* indium gallium aluminum oxide In$_{2}$GaAlO$_{6}$ [R3], under 2 GPa: PBEsol lattice constant a 5.162 Å, lattice constant c 13.99 Å, density 6.517 g/cm³, mean distance to the nearest neighbour 1.957 Å, shortest distance from In to its first shell of neighbours 2.096 Å, longest distance from In to its first shell of neighbours 2.287 Å
* indium fluoride In$_{2}$F [P-3m1]: PBEsol volume 20.0 Å³/atom
* delta-MoN [P63mc], +2.25% uniaxial strain along [0001]: PBE mean transverse strain -0.639 %
* InTe [Fm-3m], at 1.5 GPa: PBE+D3 (remark: without LO-TO splitting) highest zone-center phonon 91 cm-1
* SiC [R3m]: PET-OMAD-S (machine-learned potential) volume 10.8 Å³/atom [experimental value: SiC (P3m1): volume 10.35 Å³/atom (diffraction)]
* BaCa2Sn3O9 [P4/mmm], on the lattice of BaSr2Sn3O9: SCAN theoretical band gap 1.77 eV
* SiO$_{2}$ [Ima2], +2.25% biaxial strain in (100), no Poisson relaxation: PBEsol mean distance to the nearest neighbour 1.616 Å, shortest distance from O to its first shell of neighbours 1.611 Å, longest distance from O to its first shell of neighbours 1.624 Å
* cubic K$_{2}$SnBr$_{6}$ [Fm-3m], in the unit cell of K$_{2}$SeBr$_{6}$: r2SCAN (remark: doubtful) hole mass (harmonic mean over directions) 1.047 m_e